Computed values

OFR2 run on rocksalt aluminium antimonide (Fm-3m) finished: density of states within about 0.4 eV of the Fermi level = 0.491 states/eV per atom
r²SCAN+SOC run on CrFe2ScN (P4/mmm), on the lattice of MoFe2ScN finished: density of states within about 0.4 eV of the Fermi level = 0.626 states/eV per atom, largest spin moment on one atom = 2.825 μB, largest orbital moment on one atom, in size = 0.040 μB
TM run on orthorhombic Ta3P5 (Cmcm), (010) biaxial strain, ε = +1.5% (remark: doubtful: this method may have relaxed the cell to another structure than the given one) finished: density of states within about 0.4 eV of the Fermi level = 0.411 states/eV per atom, energy relative to the unstrained cell = -5.409 meV/atom, mean in-plane stress, positive in tension = 0.435 GPa
TASK run on anticotunnite dimagnesium germanide finished: density of states within about 0.4 eV of the Fermi level = 0.065 states/eV per atom
WC run on tetragonal W3TaSi8 (P4/mmm) finished: density of states within about 0.4 eV of the Fermi level = 0.184 states/eV per atom
HSE06 run on Zr4ZnGa (I422) finished: density of states within about 0.4 eV of the Fermi level = 0.654 states/eV per atom
r²SCAN+rVV10 run on YZrB4 (P6/mmm), 1 + 1 superlattice finished: density of states within about 0.4 eV of the Fermi level = 0.224 states/eV per atom
BEEF-vdW run on trigonal HfNbRuN3 (P312) finished: density of states within about 0.4 eV of the Fermi level = 0.584 states/eV per atom
PBEsol run on orthorhombic TaV3Sn4 (Amm2) finished: density of states within about 0.4 eV of the Fermi level = 0.763 states/eV per atom, shear modulus (Hill average) = 52.96 GPa, Young's modulus (Hill average) = 137.3 GPa, highest zone-centre vibration of the computed cell = 269.0 cm⁻¹, energy of mixing from VSn and TaSn in the I4/mmm structure = 23.24 meV/atom, Poisson's ratio (Hill average) = 0.296
r2SCAN run on tetragonal Ru2CuAl3 (P4/mmm) finished: density of states within about 0.4 eV of the Fermi level = 0.353 states/eV per atom
LDA (VWN) run on L10 PtMn, +1.6% strain applied along the [001] axis (remark: doubtful: the run may have ended in a false, metastable or unconverged electronic or spin state) finished: density of states within about 0.4 eV of the Fermi level = 0.638 states/eV per atom, largest spin moment on one atom = 3.554 μB [experimental value: unstrained PtMn (P4/mmm): ordered moment 4.3 μB (powder, for Mn, 295 K, neutron diffraction)]
vdW-DF3-opt2 run on trigonal MgYAl4 (P-3m1) finished: density of states within about 0.4 eV of the Fermi level = 0.466 states/eV per atom
LDA run on TiSe3 (P21/m) finished: density of states within about 0.4 eV of the Fermi level = 0.281 states/eV per atom
LDA run on Co4GaAl3 (Pmmm) finished: density of states within about 0.4 eV of the Fermi level = 0.547 states/eV per atom
rVV10 run on trigonal PbTiS2Se2 (P3m1), lattice fixed to that of SnTiS2Se2 finished: density of states within about 0.4 eV of the Fermi level = 0.506 states/eV per atom
r2SCAN run on trigonal Pb3FeNb2O9 (P-3m1), lattice fixed to that of Ba3FeNb2O9 finished: density of states within about 0.4 eV of the Fermi level = 0.150 states/eV per atom, spin polarisation near the Fermi level = -84.60 %, largest spin moment on one atom = 3.693 μB
PBEsol run on orthorhombic HfTiNb8 (Cmmm) finished: density of states within about 0.4 eV of the Fermi level = 1.450 states/eV per atom, highest zone-centre vibration of the computed cell = 219.9 cm⁻¹, energy of mixing from TiNb4 and HfNb4 in the Fmmm structure = -1.064 meV/atom
HSE06 run on trigonal Ca3NbSn2O9 (P-3m1) (remark: doubtful: the run may have ended in a false, metastable or unconverged electronic or spin state) finished: density of states within about 0.4 eV of the Fermi level = 0.199 states/eV per atom
PBEsol run on Mn5FeAl3 (Fmm2) finished: density of states within about 0.4 eV of the Fermi level = 0.815 states/eV per atom, shear modulus (Hill average) = 138.1 GPa, Young's modulus (Hill average) = 344.0 GPa, highest zone-centre vibration of the computed cell = 391.5 cm⁻¹, energy of mixing from Mn2Al and Fe2Al in the I4/mmm structure = 4.826 meV/atom, Poisson's ratio (Hill average) = 0.245
PBEsol run on Mn2FeAl (P4/mmm) (remark: doubtful) finished: density of states within about 0.4 eV of the Fermi level = 0.924 states/eV per atom
AM05 run on monoclinic Pb3Sn2HgTe6 (C2/m) finished: density of states within about 0.4 eV of the Fermi level = 0.296 states/eV per atom
HISS run on Heusler YAg2In finished: density of states within about 0.4 eV of the Fermi level = 0.267 states/eV per atom
HSE06 run on orthorhombic Hf5Sc3In (Fmm2) finished: density of states within about 0.4 eV of the Fermi level = 0.948 states/eV per atom, energy of mixing from Sc8In and Hf8In in the I4/mmm structure = 47.80 meV/atom
PBEsol run on tetragonal rhodium monoboride (I4/mmm) (remark: doubtful: it relaxed to a cell whose proportions differ from the given one's by over 8%) finished: density of states within about 0.4 eV of the Fermi level = 0.391 states/eV per atom, highest zone-centre vibration of the computed cell = 714.8 cm⁻¹
OFR2 run on Ba3FeBi2O9 (P-3m1), at 3 GPa finished: density of states within about 0.4 eV of the Fermi level = 0.125 states/eV per atom, spin polarisation near the Fermi level = 20.91 %, largest spin moment on one atom = 3.581 μB
PBEsol run on tetragonal Ca2LaInO (P4/mmm) finished: density of states within about 0.4 eV of the Fermi level = 0.342 states/eV per atom, highest zone-centre vibration of the computed cell = 306.1 cm⁻¹
HSE06 run on hexagonal WV2C2Si (P6_3/mmc) finished: density of states within about 0.4 eV of the Fermi level = 0.556 states/eV per atom, shear modulus (Hill average) = 124.7 GPa, Young's modulus (Hill average) = 322.8 GPa, elastic constant C11 = 424.4 GPa, elastic constant C12 = 187.7 GPa, elastic constant C13 = 208.1 GPa
PBEsol run on orthorhombic LaTaTe4 (Cmc2_1) (remark: doubtful: it relaxed to a cell whose proportions differ from the given one's by over 8%) finished: density of states within about 0.4 eV of the Fermi level = 0.457 states/eV per atom
r2SCAN run on orthorhombic TaNiB4 (Cmmm) finished: density of states within about 0.4 eV of the Fermi level = 0.330 states/eV per atom
SCAN+rVV10 run on hexagonal Mo6RuAlC4 (P-6m2) finished: density of states within about 0.4 eV of the Fermi level = 0.630 states/eV per atom
HSEsol run on orthorhombic Ba2BeAs2 (Cmc2_1) finished: density of states within about 0.4 eV of the Fermi level = 0.066 states/eV per atom
r2SCAN run on monoclinic Zn2Sn2AsBi3 (C2) finished: density of states within about 0.4 eV of the Fermi level = 0.076 states/eV per atom, highest zone-centre vibration of the computed cell = 224.2 cm⁻¹